{"compound": "Fe6Pd", "space_group": "C2/m", "method": "r2SCAN meta-GGA", "calculated electronic band gap [eV]": 0.00}
{"compound": "Mg3BN3", "space_group": "P63/mmc", "method": "HSE06 hybrid DFT", "calculated electronic band gap [eV]": 2.53}
{"compound": "Ba2Mn2O5", "space_group": "#141", "method": "r2SCAN meta-GGA", "calculated electronic band gap [eV]": 2.07}
{"compound": "Mg3OsO6", "space_group": "#206", "method": "r2SCAN meta-GGA", "calculated electronic band gap [eV]": 0.00}
{"compound": "FeCuAsI", "space_group": "#4", "method": "r2SCAN+rVV10", "calculated electronic band gap [eV]": 0.00}
{"compound": "NaTaWN4", "space_group": "#31", "method": "r2SCAN+rVV10", "calculated electronic band gap [eV]": 1.62}
{"compound": "IrAg", "space_group": "#129", "method": "r2SCAN meta-GGA", "calculated electronic band gap [eV]": 0.00}
{"compound": "YGa3O6", "space_group": "#142", "method": "r2SCAN meta-GGA", "calculated electronic band gap [eV]": 3.20}
{"compound": "BaGa3SbO5", "space_group": "P1", "method": "r2SCAN meta-GGA", "calculated electronic band gap [eV]": 0.00}
{"compound": "AuGeSe3", "space_group": "P-1", "method": "r2SCAN+rVV10", "calculated electronic band gap [eV]": 1.03}
{"compound": "Ruddlesden-Popper Sr2SnO4", "space_group": "I4/mmm", "method": "r2SCAN meta-GGA", "calculated electronic band gap [eV]": 3.58, "expt.": "Sr2SnO4 (Cmce): optical gap 4.6 eV (roughly, at an unstated temperature, by optical absorption)"}
{"compound": "Sr3Sc2O5Se", "space_group": "#123", "method": "r2SCAN meta-GGA", "calculated electronic band gap [eV]": 3.68}
{"compound": "PdGeF6", "space_group": "#225", "method": "HSE06 hybrid DFT", "calculated electronic band gap [eV]": 3.58}
{"compound": "BaSrCu2O4", "space_group": "#134", "method": "r2SCAN+U", "calculated electronic band gap [eV]": 0.75}
{"compound": "Co2VO6", "space_group": "#162", "method": "r2SCAN meta-GGA", "calculated electronic band gap [eV]": 0.00}
{"compound": "c-boron monophosphide", "method": "r2SCANh", "calculated electronic band gap [eV]": 1.92, "expt.": "band gap 2.0 eV (adamantine, 300 K)"}